Computed values

1. RbLiO (P21/m), (001) surface: DFT-r2SCAN semilocal electron affinity -0.47 eV, semilocal ionisation energy 1.91 eV
2. AlB<sub>6</sub>Ba<sub>6</sub>BiO<sub>18</sub> (P-3m1), (10-12) surface: r²SCAN+rVV10 (remark: the crystal distorts in a learned potential) semilocal electron affinity 1.28 eV, semilocal ionisation energy 4.79 eV
3. CuLiS<sub>3</sub>Si (Cc), (010) surface: r²SCAN+rVV10 (remark: a learned potential puts a cut that couldn't be used 0.12 J/m² lower) semilocal electron affinity 3.19 eV, semilocal ionisation energy 5.32 eV
4. O<sub>11</sub>Ta<sub>2</sub>W<sub>2</sub> (R-3m), (0001) surface: r²SCAN+rVV10 semilocal electron affinity 5.96 eV, semilocal ionisation energy 9.30 eV
5. I<sub>6</sub>Na<sub>2</sub>Nb (R-3), (0001) surface: r²SCAN+rVV10 semilocal electron affinity 5.49 eV, semilocal ionisation energy 5.66 eV
6. Al<sub>2</sub>BaGe<sub>2</sub>N<sub>6</sub>Sr (P2<sub>1</sub>), (101) surface: DFT-r2SCAN semilocal electron affinity 0.17 eV, semilocal ionisation energy 3.58 eV
7. CsCl-type CsI (Pm-3m), (110) surface: r²SCAN+rVV10 semilocal electron affinity 0.93 eV, semilocal ionisation energy 5.45 eV [lab value: CsI (Pm-3m): electron affinity = 0.1 eV, ionisation energy = 6.4 eV (photoemission threshold)]
8. Lu<sub>2</sub>O<sub>5</sub>Ti (Cmcm), (110) surface: r²SCAN+rVV10 (remark: about 0.3 eV more on a face of like energy) semilocal electron affinity 2.66 eV, semilocal ionisation energy 6.02 eV
9. C<sub>9</sub>FSi<sub>9</sub> (P3m1), (0001) surface: r²SCAN+rVV10 (remark: from the mean of two unlike faces) semilocal electron affinity 6.15 eV, semilocal ionisation energy 7.38 eV
10. BMg<sub>2</sub>O<sub>5</sub>Sc (P2/m), (001) surface: DFT-r2SCAN (remark: a learned potential puts a cut that couldn't be used 0.62 J/m² lower) semilocal electron affinity 1.23 eV, semilocal ionisation energy 5.13 eV
11. O<sub>12</sub>Sc<sub>6</sub>W (R-3), (0001) surface: r²SCAN+rVV10 semilocal electron affinity 3.44 eV, semilocal ionisation energy 7.06 eV
12. CaNa<sub>6</sub>O<sub>16</sub>S<sub>4</sub> (P-1), (001) surface: r²SCAN+rVV10 (remark: about 1.3 eV more on a face of like energy) semilocal electron affinity 0.40 eV, semilocal ionisation energy 6.53 eV
13. B<sub>5</sub>Bi<sub>3</sub>O<sub>12</sub> (Pnma), (001) surface: r²SCAN+rVV10 semilocal electron affinity 4.34 eV, semilocal ionisation energy 8.30 eV
14. ε-GaSe, (0001) surface: r²SCAN+rVV10 semilocal electron affinity 4.05 eV, semilocal ionisation energy 5.29 eV [lab value: GaSe (P-6m2): ionisation energy = 5.4 eV (ultraviolet photoemission in ultrahigh vacuum); GaSe (phase not stated): electron affinity = 3.35 eV]
15. Ba<sub>4</sub>Cs<sub>3</sub>K<sub>3</sub>O<sub>12</sub>Ta<sub>2</sub> (F222), (010) surface: r²SCAN+rVV10 semilocal electron affinity 0.25 eV, semilocal ionisation energy 3.49 eV
16. BaO<sub>5</sub>Sr<sub>4</sub> (C2/m), (31-2) surface: r²SCAN+rVV10 semilocal electron affinity 0.54 eV, semilocal ionisation energy 3.88 eV
17. O<sub>2</sub>Sr (I4/mmm), (001) surface: r²SCAN+rVV10 semilocal electron affinity 1.66 eV, semilocal ionisation energy 5.08 eV
18. rock-salt SrTe (Fm-3m), (100) surface: r²SCAN+rVV10 semilocal electron affinity 2.65 eV, semilocal ionisation energy 4.73 eV [lab value: SrTe (Fm-3m): electron affinity = 2.4 eV (temperature dependence of conductivity and thermionic emission)]
19. Bi<sub>2</sub>C<sub>2</sub>KNa<sub>2</sub>O<sub>13</sub>RbSi<sub>2</sub> (P-1), (001) surface: r²SCAN+rVV10 semilocal electron affinity -0.24 eV, semilocal ionisation energy 3.61 eV
20. B<sub>6</sub>CaO<sub>18</sub>Sr<sub>6</sub>Zr (R-3), (3-2-12) surface: r²SCAN+rVV10 (remark: about 1.9 eV less on a face of like energy) semilocal electron affinity 1.42 eV, semilocal ionisation energy 6.30 eV
21. AgInTe<sub>2</sub> chalcopyrite, (110) surface: r²SCAN+rVV10 semilocal electron affinity 4.47 eV, semilocal ionisation energy 5.15 eV
22. RaTe (Fm-3m), (100) surface: r²SCAN+rVV10 semilocal electron affinity 2.39 eV, semilocal ionisation energy 4.55 eV
23. Cl<sub>4</sub>HIn<sub>5</sub>O<sub>6</sub> (P2<sub>1</sub>/m), (001) surface: r²SCAN+rVV10 semilocal electron affinity 4.79 eV, semilocal ionisation energy 7.59 eV
24. AsGa<sub>2</sub>In<sub>2</sub>O<sub>10</sub>Tl (P-1), (100) surface: r²SCAN+rVV10 semilocal electron affinity 5.38 eV, semilocal ionisation energy 7.15 eV